Simulation summary

| Formula | Space group | Case | Method | Remark | Calculated band gap E$_{g}$ [eV] | measured |
|---|---|---|---|---|---|---|
| titanium orthosilicate | Cmmm, orthorhombic | - | SCAN | - | 1.50 | - |
| LiNiO2 | P4/mmm | +0.75% biaxial strain in the (110) plane | PBEsol | - | 0.00 | unstrained LiNiO2 (R-3m): band gap 0.4 eV (powder) |
| In$_{3}$P$_{2}$As | I-4m2, tetragonal | - | GW (G0W0 from PBE) | - | 0.95 | - |
| Ga$_{5}$PSb$_{4}$ | P4/mmm, tetragonal | P = 3 GPa | r²SCAN | - | 0.00 | - |
| Ba$_{2}$LaSbO$_{6}$ | R-3, rhombohedral | strained +2.25% in shear between [1-100] and [11-20] | HSE06@PBE | doubtful: the k-points may have missed a band edge, or a crossing of bands | 5.92 | - |
| Li4SiCO6 | C2 | - | HSE03 | - | 5.26 | - |
| In3GaTe4 | P3m1 | - | LDA | doubtful: the gap is so narrow that the bands may be crossed or inverted | 0.03 | - |
| tetragonal rutile stannic oxide | - | under uniaxial strain of -3% in the [001] direction | HSE06@PBE | - | 2.93 | unstrained SnO2 (rutile, P42/mnm): band gap 3.8 eV (powder, UV-vis-NIR diffuse reflectance) |